1. CuAg2Au6 (C2/m): r2SCAN volume 16.9 Å³ per atom
2. RbNbI6 (C2/c): r2SCAN+rVV10 volume 39.2 Å³ per atom
3. Zr2Zn2In (P4/mbm): r2SCAN volume 19.0 Å³ per atom
4. Ac2H4Te (R-3m): r2SCAN volume 18.9 Å³ per atom
5. SrLaFeSnO6 (Pc): r2SCAN+U volume 12.8 Å³ per atom
6. Pd12Al3Sb (P4/mmm): r2SCAN volume 14.9 Å³ per atom
7. EuThPd2 (P21/m): r2SCAN volume 25.0 Å³ per atom
8. Au8ZnSn2 (C2/m): r2SCAN volume 19.3 Å³ per atom
9. La2Ag6Ga3 (P-62m): r2SCAN volume 21.4 Å³ per atom
10. Zr5HgIn4 (P4/mmm): r2SCAN volume 21.8 Å³ per atom
11. InTiS2 (C2/m): r2SCAN volume 20.8 Å³ per atom
12. C4H6Cl4N2Te (P-1): r2SCAN+rVV10 volume 15.5 Å³ per atom [experiment: volume 16.34 Å³/atom (123 K, diffraction)]
13. Nb3SI3Cl4 (P3m1): r2SCAN+rVV10 volume 26.2 Å³ per atom
14. HfTaCu2Ge4 (P4mm): r2SCAN volume 15.6 Å³ per atom
15. MgPt2Al (P4/mmm): r2SCAN volume 15.0 Å³ per atom
16. AgP2 (C2/m): r2SCAN volume 18.2 Å³ per atom [experiment: AgP2 (P21/c): volume 18.76 Å³/atom (diffraction)]
17. BaCaAu2Sn2 (P-3m1): r2SCAN volume 27.2 Å³ per atom
18. Zr2Pd2GaSb (I-42d): r2SCAN volume 20.5 Å³ per atom
19. Bi6Cr5Se16 (P-1): r2SCAN volume 24.8 Å³ per atom
20. KMnSnI5 (C2/c): r2SCAN+U+rVV10 volume 43.0 Å³ per atom
21. C6H9Cl3O (P2_1/c): r2SCAN+rVV10 volume 11.3 Å³ per atom [experiment: volume 12.29 Å³/atom (178 K, diffraction)]
22. PtCuAuZn (Pmmm): r2SCAN volume 14.3 Å³ per atom
23. In5Br3Cl2 (C2/m): r2SCAN+rVV10 volume 29.0 Å³ per atom
24. La2IrCuC (P4/mmm): r2SCAN volume 21.9 Å³ per atom
25. Fe3Ni12Zn (P4/mmm): r2SCAN volume 10.9 Å³ per atom
26. Ca2AcBiO6 (R3): r2SCAN volume 15.7 Å³ per atom
27. Sb3SeI4Cl3 (P3m1): r2SCAN+rVV10 volume 35.9 Å³ per atom
28. Hf4ZrGa (C2/m): r2SCAN volume 20.9 Å³ per atom
29. Ge3(BF4)F5 (P2_1/c): r2SCAN+rVV10 volume 13.9 Å³ per atom
30. Ba2Sr6Ir (Fm-3m): r2SCAN volume 52.2 Å³ per atom
31. SrLuCuTe3 (Cmcm): r2SCAN+rVV10 volume 28.6 Å³ per atom
32. Ba2Ca6Ir (Fm-3m): r2SCAN volume 43.4 Å³ per atom